PBEsol0 gives ordered AlAs₀.₅Sb₀.₅ in P3m1 a calculated direct band gap of 1.554 eV.

DFT (PBEsol) gives Pb₃Se₂Te in P3̄m1 a calculated direct band gap of 0.327 eV.

DFT (PBEsol) predicts that A15 vanadium-gallium has an atomic volume of 13.2 Å3/atom.

PBE+U predicts that SnVOF₅ in C2/m has a magnetization M of 0.12 μB/atom.

rev-vdW-DF2 gives CdSn₂GeO₄ in Cm (in the unit cell of MgSn₂GeO₄) an orientationally averaged effective hole mass (harmonic average) of 1.668 m₀.

PBE+U predicts that Eu₂Zn₁₅Ge₂ in R3̄m has an atomic volume of 17.4 Å3/atom.

DFT (r2SCAN) gives Pb₃Si₅C₄Ge₄ in P3m1 (at p = 5 GPa) a N(E) within ~0.4 eV of EF of 0.153 states/eV per atom.

PBE+D3(BJ) predicts that ordered InSe₀.₅S₀.₅ in Pm (-3% strain along the [100] axis, no transverse cell relaxation) (remark: without LO-TO splitting) has a top zone-centre optical mode of 290 cm-1.

DFT (r2SCAN) gives ZrSi3C4 in P3m1 an orientationally averaged effective hole mass (harmonic average) of 2.073 m₀.

DFT (PBE) predicts that Co3Ge2 in P-6m2 (+1.5% uniaxial strain along [0001]) has a magnetization M of 0.40 μB/atom.

DFT (PBEsol) predicts that Mg2Ge in P63/mmc has a density of 3.496 g/cc, a mean distance to the closest neighbouring atom of 2.813 Å, a cell parameter a of 4.688 Å, a lattice parameter c of 6.052 Å and a mean first-shell distance ⟨R⟩ for the Mg site of 3.022 Å. Experimentally, Mg2Ge (antifluorite, Fm-3m) has a density of 3.08 g/cm³.

DFT (r2SCAN) predicts that Hf₃N₂O₃ in Cmcm (uniaxially strained by +0.75% along [001]) has an average electron effective mass of 0.93 m₀.

PBE+D3 predicts that trigonal Te in P3121 (at 1.5 GPa) (remark: without LO-TO splitting) has a top zone-centre optical mode of 127 cm-1. Experiment gives Te (trigonal, P3121) at ambient pressure a highest zone-centre phonon of 140 cm⁻¹ (300 K, Raman scattering).

DFT (LDA) gives In2GaAlSb4 in Pmm2 (+2% uniaxial strain along [010], other dimensions held) a calculated bandgap energy of 0.00 eV.

DFT (PBEsol) gives InGaMgO₄ in R3m ((0001)-plane biaxial strain: -1.5%) a cell parameter a of 3.295 Å, a lattice parameter c of 25.67 Å, a density of 5.631 g/cc, a mean distance to the closest neighbouring atom of 1.978 Å, a shortest In nearest-neighbour distance of 2.181 Å and a distance from In to its farthest first-shell neighbor of 2.200 Å.

PET-OMat-S (machine-learned potential) predicts that wurtzite Si₀.₅Ge₀.₅ has a bulk modulus K of 72 GPa.

revPBE predicts that Pb2TiSnO6 in Pmm2 (-1.5% biaxial strain in the (100) plane) has an orientationally averaged effective hole mass (harmonic average) of 0.582 m₀.

DFT (LDA) predicts that Zr₆TiTe₂ in P6̄2m (in the unit cell of Zr₆NiTe₂) has a mean distance to the closest neighbouring atom of 2.786 Å and a mean Ti-site bond distance (CN = 6) of 2.617 Å.

DFT (r2SCAN) gives Ga3Al2BN6 in P3m1 an atomic volume of 10.2 Å3/atom.

DFT (PBEsol) gives NbV₃Se₈ in C2/m an E_f of -0.65 eV per atom.

TPSS gives Ti₆AlSiC₄ in P6̄m2 (remark: doubtful: it includes the strain energy of another functional's geometry) an E_f of -0.91 eV per atom.

DFT (PBE) gives SnZrGe₂Si₂N₈ in Pm ((010)-plane biaxial strain: +1.5%) a strain energy of 6.236 meV per atom and a mean biaxial stress (tension positive) of 4.909 GPa.

DFT (PBE) predicts that Lu₄MnGe₈ in Pmm2 has an atomic volume of 19.7 Å3/atom.

SevenNet-0 (machine-learned potential) predicts that ordered CuS₀.₅Se₀.₅ in P6̄m2 (at p = 9 GPa) has an atomic volume of 17.0 Å3/atom.

PET-OMat-S (machine-learned potential) gives Cu2InAlO4 in C2/m (+1% biaxial strain in the (010) plane, other dimensions held) a strain energy of 2.765 meV per atom and a mean biaxial stress (tension positive) of 3.624 GPa.

DFT (PBEsol) predicts that Nb₄CO₃ in Pmmm (remark: doubtful: the k-mesh, or the interpolation on it, may be too coarse) has a N(E) within ~0.2 eV of EF of 0.593 states/eV per atom.

GFN1-xTB (tight binding) gives Nb (columbium) in Im3̄m (at p = 8 GPa) an atomic volume of 17.9 Å3/atom. Measurements on Nb (Im-3m) at ambient pressure find a volume of 17.98 Å³/atom (diffraction).

DFT (PBEsol) predicts that a sheet of HfNI (-2% biaxial strain in its plane) has a mean distance to the closest neighbouring atom of 2.421 Å, a thickness between the outermost atoms of 6.989 Å, a shortest I nearest-neighbour distance of 3.027 Å and a distance from I to its farthest first-shell neighbor of 3.598 Å.

DFT (PBE) predicts that HfZr2Nb2O10 in R-3m (+2% biaxial strain in the (0001) plane) has an atomic volume of 11.0 Å3/atom.

DFT (r2SCAN) predicts that rock-salt LaAs in Fm-3m has a Hill shear modulus of 43.85 GPa, a Young's modulus (Voigt–Reuss–Hill average) of 108.8 GPa, a stiffness matrix element C11 of 158.3 GPa, a stiffness matrix element C12 of 25.62 GPa and a stiffness matrix element C44 of 33.03 GPa.

r2SCAN+rVV10 gives ordered W₀.₂₅Mo₀.₇₅Te₂ in Imm2 (under biaxial strain of +2% in the (010) plane, other dimensions fixed) a calculated direct band gap of 0.912 eV.

DFT (LDA) predicts that PdPt in P3̄m1 (in the unit cell of PdNi) has a N(E) within ~0.2 eV of EF of 1.969 states/eV per atom and a Fermi-surface average of vF of 2.739 10⁵ m/s.